Simulation summary

Cd14SiTe16 (space group I-42m) by r2SCAN+rVV10 → shear modulus G 13 GPa, modulus of elasticity 35 GPa
Hf₃Si₄Se (space group I4̄m2) by DFT-r2SCAN → cell volume per atom 17.1 A^3/atom
InAl3BN5 (space group P21) by DFT-HSE06 → calculated smallest direct gap 4.46 eV, bandgap calculated with spin–orbit coupling (SOC) 4.46 eV, theoretical density 4.54 g/cm3, ΔE vs. competing phases 187 meV per atom
CsTaW₃Te₂S₆ (space group P6₃/mmc) by DFT-HSE06 → calculated E_gap 1.62 eV
NaSr₄B₃N₆ (space group Im3̄m) by r2SCAN+rVV10 → theoretical density 3.85 g/cm3, ΔE vs. competing phases -63 meV per atom, atomisation energy per atom 5.34 eV/atom [observed: density 3.754 g/cm³ (cubic, calculated from X-ray cell)]
GeS (space group P2₁/c) by r2SCAN+rVV10 → magnetization M 0.00 μB per atom
Pb₂HfO₆ (space group Pbcn) by r2SCAN+rVV10 → formation energy -1.96 eV/atom
hexagonal La₂O₂S (space group P3̄m1) by DFT-r2SCAN → cell volume per atom 19.8 A^3/atom [observed: volume 19.70 Å³/atom (diffraction)]